Calculated properties

compound, space group, system, method, remark, result, measured
triclinic RbInGeCl6, "P-1, triclinic", -, "the learned potential PET-MAD, at its own relaxed structure and not DFT's", -, "V_0 (MLIP-relaxed structure) 31.29 Å³ per atom; MLIP formation energy (MLIP-relaxed structures) -1.442 eV per atom; ML-potential decomposition energy (negative if stable, all structures relaxed with the same potential) 21 meV atom⁻¹", -
orthorhombic Mg4InPSe4, "Pmn2_1, orthorhombic", -, r2SCAN+rVV10, -, volume per atom 21.4 Å³ per atom, -
tetragonal Co6AlGe(112) surface, "P4/mmm, tetragonal", -, DFT (r2SCAN), -, E_surf 1.96 J/m^2, -
tetragonal PrYCr4Si4, "P4/mmm, tetragonal", "double counting: fixed, bands: r2scan, kelvin: 600", "r2SCAN+DMFT at 600 K with a fixed double counting, paramagnetic", 4f levels left out; 4f moments left out, DMFT-calculated electronic gap of the paramagnet 0.0 eV; long-time μ_loc (DMFT) 1.95 μB; instantaneous local moment from dynamical mean-field theory 2.74 μB, -
K2NiF4-type Sr2ZrO4, -, -, DFT (r2SCAN), -, formation energy per atom -3.38 eV per atom, -
monoclinic Y4MnFe2GaO12, "P2_1/c, monoclinic", -, DFT (r2SCAN), -, modulus of rigidity 83 GPa; elastic modulus 217 GPa, -
orthorhombic SeO2, "Cmce, orthorhombic", spin-unpolarized, r2SCAN+rVV10, -, formation energy per atom -0.72 eV per atom, SeO2 (P42/mbc): formation enthalpy -230 kJ/mol (298 K)
monoclinic CuCo2Se3, "C2/m, monoclinic", -, r2SCAN+rVV10, -, theoretical density 7.23 g cm⁻³; energy above the convex hull of competing phases 79 meV atom⁻¹; atomisation energy per atom 3.95 eV per atom; total density of states (TDOS) at E_F 0.33 per eV per atom, -
tetragonal Sr2V5O9, "P4/mmm, tetragonal", -, DFT (r2SCAN), -, formation energy per atom -2.75 eV per atom, -
Li3Be2As2Cl, I4/mmm, (001) surface, DFT (r2SCAN), -, E_surf 0.22 J/m^2, -
rhombohedral Cd3IrO6, "R-3, rhombohedral", -, hybrid DFT (HSE06), -, calculated electronic band gap 1.61 eV, -
(NH4)2KSiF7, P212121, -, hybrid DFT (HSE06), -, calculated electronic band gap 8.69 eV, -
monoclinic Na5Cd2InZr2O10, "C2, monoclinic", -, hybrid DFT (HSE06), -, "calculated smallest direct band-gap energy E_g,dir 4.03 eV; theoretical density 5.22 g cm⁻³; energy above the convex hull of competing phases 32 meV atom⁻¹", -
Cr2WO6, P321, -, r2SCAN+U, -, theoretical density 6.86 g cm⁻³; energy above the convex hull of competing phases 43 meV atom⁻¹, Cr2WO6 (P42/mnm): density 6680 kg/m³
orthorhombic Nb2Te5, "Cmcm, orthorhombic", -, r2SCAN+rVV10, -, volume per atom 28.7 Å³ per atom, -
trigonal BaIn2BiSb, "P-3m1, trigonal", -, r2SCAN+rVV10, -, net magnetic moment μ 0.00 Bohr magnetons per atom, -
CaMg3Nb5, I4mm, -, DFT (r2SCAN), -, volume per atom 21.4 Å³ per atom, -
MgAl2O4, I-42m, -, DD-r2SCANH, -, calculated electronic band gap 8.02 eV, -
monoclinic Cd3Cr9AsS15, "Pm, monoclinic", -, hybrid DFT (HSE06), -, calculated electronic band gap 0.43 eV, -
rhombohedral Cs4CI3, "R-3m, rhombohedral", -, DFT (r2SCAN), -, volume per atom 48.5 Å³ per atom, -
LaNiO3, R-3c, -, DFT (r2SCAN), -, theoretical density 7.24 g cm⁻³; energy above the convex hull of competing phases -65 meV atom⁻¹; atomisation energy per atom 5.91 eV per atom; total density of states (TDOS) at E_F 0.12 per eV per atom, density 7.219 g/cm³ (rhombohedral)
α-Fe2O3(01-12) surface, "R-3c, rhombohedral", -, DFT (r2SCAN), -, ionization potential 5.74 eV, "Fe2O3 (hematite (alpha, corundum type), R-3c): ionisation energy 6.6 eV (film, photoelectron spectroscopy)"
SnSi5, Cmce, -, DFT (r2SCAN), -, net magnetic moment μ 0.00 Bohr magnetons per atom, -
orthorhombic YMnB2, "Pnma, orthorhombic", -, DFT (PBEsol), -, bulk modulus K 184 GPa, -